DFT results

barium tetraborate (BaB4O7) (C2) / r²SCAN / magnetic moment: 0.00 Bohr magnetons per atom
RbKHgS2 (P4/nmm) / r²SCAN / magnetic moment: 0.00 Bohr magnetons per atom
HgTaO3 (R-3) / r²SCAN+U / magnetic moment: 0.00 Bohr magnetons per atom
OsTeS (P213) / vdW-DF3-opt2 / magnetic moment: 0.00 Bohr magnetons per atom
Sr3La2Sb3 (P63/mcm) / GGA-PBE / magnetic moment: 0.00 Bohr magnetons per atom
Be4SeF6 (F-43m) / r²SCAN / magnetic moment: 0.00 Bohr magnetons per atom
CsYbI3 (Pnma) / r²SCAN / magnetic moment: 0.00 Bohr magnetons per atom
BiOsSe (P21/c) / r²SCAN / magnetic moment: 0.00 Bohr magnetons per atom
K2MgSiSe4 (I-42m) / r²SCAN+rVV10 / magnetic moment: 0.00 Bohr magnetons per atom
YAu (Cmcm) / r²SCAN / magnetic moment: 0.00 Bohr magnetons per atom
LuCrF5 (P-1) / r²SCAN+U+rVV10 / magnetic moment: 0.00 Bohr magnetons per atom
CaY2ZrO6 (R3) / GGA-PBEsol / magnetic moment: 0.00 Bohr magnetons per atom
antiperovskite Fe3RhN (Pm-3m) / r²SCAN / magnetic moment: 1.92 Bohr magnetons per atom [experiment: saturation moment per atom = 1.66 μB (powder, saturation magnetisation)]
CuZnP2O7 (C2) / r²SCAN / magnetic moment: 0.00 Bohr magnetons per atom
Li5Co2H13 (R-3) / GGA-PBE / magnetic moment: 0.00 Bohr magnetons per atom
AuTeI3 (C2/m) / r²SCAN+rVV10 / magnetic moment: 0.00 Bohr magnetons per atom